Calculated properties

GW (G₀W₀@PBEsol) predicts that Al4P3As [P-4m2] has a computed minimum direct energy gap of 2.155 eV. HSE06@PBE gives GaAlN2 [R3m] (at p = 0.5 GPa) a computed minimum direct energy gap of 3.831 eV. r2SCAN gives InGaAl2AsSb3 [Pm] (-2% uniaxial strain along [010]) a computed minimum direct energy gap of 0.365 eV. PBE predicts that In4AlAs5 [R3m] (on the lattice of In4AlP5) has a computed minimum direct energy gap of 0.365 eV. PBE gives MgCdSn2O6 [R3] ((0001)-plane biaxial strain: -1%) a computed minimum direct energy gap of 1.780 eV. HSE06@PBE predicts that KSnAs [P63mc] has a computed minimum direct energy gap of 0.840 eV. HSE06 predicts that Pb2MgS2Se [P3m1] has a computed minimum direct energy gap of 1.212 eV. PBE+U predicts that Cu2FCl [P4/mmm] (at 4 GPa) has a computed minimum direct energy gap of 3.121 eV. rVV10 predicts that MoO3-II [P21/m] (+0.8% uniaxial strain along [010]) has a computed minimum direct energy gap of 2.644 eV. As measured, MoO3 (orthorhombic alpha-MoO3, Pnma) has a smallest direct gap of 3.2 eV (nanostructure, diffuse reflectance spectroscopy). GW (G₀W₀@PBE) gives SnSi4C5 [P3m1] a computed minimum direct energy gap of 3.026 eV. mBJ predicts that InAl3Sb4 [Amm2] has a computed minimum direct energy gap of 1.375 eV. GW (G₀W₀@PBEsol) gives ZnSn2GeO4 [Cm] a computed minimum direct energy gap of 1.956 eV.